{"compound": "AgTaO3", "space_group": "Pm-3m", "system": "-2% biaxial strain in the (001) plane", "method": "r2SCAN", "remark": "doubtful", "direction-averaged hole mass m_h (harmonic mean) [m0]": 0.901}
{"compound": "In2GeSiO7", "space_group": "Cm, #8", "system": "-2.25% biaxial strain in the (001) plane, other dimensions held", "method": "PBEsol", "mean nearest-neighbour distance [Å]": 1.750, "smallest first-neighbour distance of indium [Å]": 2.057, "longest In–X distance (X = first-shell neighbor) [Å]": 2.235}
{"compound": "AlScGa2O6", "space_group": "P1, #1", "system": "+0.5% biaxial strain in the (100) plane", "method": "PBEsol", "average electron effective mass [m0]": 0.34}
{"compound": "Al2NbTi", "space_group": "Pmmm, #47", "system": "on the lattice of TiWAl2", "method": "LDA", "density of states within about 0.2 eV of the Fermi energy [states/eV per atom]": 0.668, "mean Fermi velocity ⟨v_F⟩ [10⁵ m/s]": 3.852}
{"compound": "ZnSnO2", "space_group": "Pm", "system": "at 4 GPa", "method": "HSE06", "remark": "doubtful: the step to a band edge, which was taken from another method's bands, may not hold here", "theoretical energy band gap [eV]": 0.2}
{"compound": "lithium indium oxide (LiInO2)", "space_group": "P6_3/mmc, #194", "method": "TPSS", "remark": "doubtful: it includes the strain energy of another functional's geometry", "relative energy E_rel (reference: P4/mmm structure) [meV atom⁻¹]": -251.6}
{"compound": "InGaNAs", "space_group": "P3m1", "system": "+2.4% biaxial strain in the (0001) plane", "method": "PET-MAD-S 1.6 (machine-learned potential)", "strain energy [meV atom⁻¹]": 6.372, "mean biaxial stress (tension positive) [GPa]": 2.280}
{"compound": "GaPbGeH", "space_group": "P3m1, #156", "method": "MACE-MPA-0 (machine-learned potential)", "remark": "doubtful: it relaxed to a cell whose proportions differ from the given one's by over 8%", "incompressibility [GPa]": 26}
{"compound": "ordered InP0.25As0.25Sb0.5", "space_group": "Cm, #8", "system": "+3% biaxial strain in the (001) plane, other dimensions held", "method": "MACE-MPA-0 (machine-learned potential)", "strain energy [meV atom⁻¹]": 17.42, "mean biaxial stress (tension positive) [GPa]": 2.732}
{"compound": "Pb2SbAsTe5", "space_group": "P3m1, #156", "method": "LAK", "remark": "doubtful: it includes the strain energy of another functional's geometry", "formation enthalpy [eV atom⁻¹]": -0.1}
{"compound": "ordered Sn0.75Ge0.25O2", "space_group": "P2, #3", "system": "+2% uniaxial strain along [010], other dimensions held", "method": "PBE", "theoretical energy band gap [eV]": 0.4}
{"compound": "In5BN4P2", "space_group": "P3m1, #156", "system": "+2% biaxial strain in the (0001) plane, other dimensions held", "method": "PBEsol", "mean nearest-neighbour distance [Å]": 2.095, "smallest first-neighbour distance of nitrogen [Å]": 1.542, "longest N–X distance (X = first-shell neighbor) [Å]": 2.215}
{"compound": "Zn5SeTe4", "space_group": "Imm2", "method": "r2SCAN", "atomic volume [Å3/atom]": 27}
{"compound": "platinum disulfide (PtS2)", "space_group": "Pa-3, #205", "method": "optB88-vdW", "atomic volume [Å3/atom]": 17, "observed": "PtS2 (P-3m1): volume = 18.26 Å³/atom (diffraction)"}
{"compound": "Pd3CoSi8", "space_group": "R-3m, #166", "method": "PET-OMat-S (machine-learned potential)", "remark": "doubtful: it relaxed to a cell whose proportions differ from the given one's by over 8%", "formation enthalpy [eV atom⁻¹]": -0.3}
{"compound": "AlLuLa2O6", "space_group": "C2/m, #12", "system": "+0.8% uniaxial strain along [001]", "method": "LDA", "direction-averaged hole mass m_h (harmonic mean) [m0]": 1.311, "strain energy [meV atom⁻¹]": 0.616, "uniaxial stress (tension positive) [GPa]": 2.175}
{"compound": "PtCo2RuSi8", "space_group": "Pmmm, #47", "method": "r²SCAN+rVV10", "formation enthalpy [eV atom⁻¹]": -0.4}
{"compound": "ordered Ta0.25Nb0.75N", "space_group": "Pm, #6", "system": "-0.5% uniaxial strain along [010]", "method": "LDA", "theoretical energy band gap [eV]": 0.0}
{"compound": "gallium(II) sulfide (GaS)", "space_group": "Fm-3m, #225", "method": "LDA", "atomic volume [Å3/atom]": 17, "observed": "GaS (P63/mmc): volume = 21.57 Å³/atom (diffraction)"}
{"compound": "SnCuAg2", "space_group": "Pmm2, #25", "system": "+3% biaxial strain in the (010) plane, other dimensions held", "method": "PBE", "remark": "doubtful", "strain energy [meV atom⁻¹]": 16.50}
{"compound": "Ge4PbC3", "space_group": "P3m1, #156", "method": "PET-OMAD-S (machine-learned potential)", "lowest optical phonon frequency at Γ (imaginary shown as negative) [1/cm]": 60.84}
{"compound": "TlFeCo2", "space_group": "Fm-3m, #225", "method": "r²SCAN+rVV10", "net magnetization [μB/atom]": 1.4}
{"compound": "ordered Hg0.5Zn0.5Se0.5Te0.5", "space_group": "R3m, #160", "method": "LDA", "formation enthalpy [eV atom⁻¹]": -0.3}
{"compound": "Ge2Si9C", "space_group": "P3m1, #156", "method": "GFN1-xTB (tight binding)", "atomic volume [Å3/atom]": 21}
{"compound": "BiInCu2Au2", "space_group": "I4mm, #107", "method": "PBE", "density of states within about 0.2 eV of the Fermi energy [states/eV per atom]": 0.342}
{"compound": "ordered W0.5Mo1.5AgPt", "space_group": "Pmm2, #25", "method": "PBEsol", "density ρ [g/cm3]": 14.64, "mean nearest-neighbour distance [Å]": 2.713, "a-axis lattice constant [Å]": 4.518, "unit-cell edge length b [Å]": 5.427, "unit-cell parameter c [Å]": 4.984, "mean bond length between the Ag site and its 12 nearest neighbours [Å]": 2.792}
{"compound": "magnesium metastannate (MgSnO3)", "space_group": "R3m, #160", "method": "vdW-DF-cx", "theoretical energy band gap [eV]": 0.4, "observed": "MgSnO3 (phase not stated): optical gap = 3.38 eV (film, direct allowed, spray-deposited from 1:1 Mg:Sn solution, annealed at 500 C, Tauc plot)"}
{"compound": "CaRu2Ge2", "space_group": "I4/mmm", "method": "LDA", "density of states within about 0.2 eV of the Fermi energy [states/eV per atom]": 0.486}
{"compound": "Mg3Sb2", "space_group": "P-3m1", "system": "-1.5% biaxial strain in the (0001) plane", "method": "r2SCAN", "atomic volume [Å3/atom]": 26, "observed": "unstrained Mg3Sb2 (P-3m1): volume = 26.18 Å³/atom (diffraction)"}
{"compound": "VSiCSn", "space_group": "R3m, #160", "method": "rev-vdW-DF2", "density ρ [g/cm3]": 5.589, "mean nearest-neighbour distance [Å]": 2.134, "a-axis lattice constant [Å]": 3.077, "unit-cell parameter c [Å]": 22.80, "mean bond length between the V site and its 7 nearest neighbours [Å]": 2.892}
{"compound": "hcp zinc", "system": "+1% uniaxial strain along [0001]", "method": "r2SCAN", "lowest optical phonon frequency at Γ (imaginary shown as negative) [1/cm]": 76.56}
{"compound": "ordered BaZr0.5Ti0.5O3", "space_group": "P4/mmm, #123", "method": "r2SCAN", "remark": "doubtful", "direction-averaged hole mass m_h (harmonic mean) [m0]": 1.360}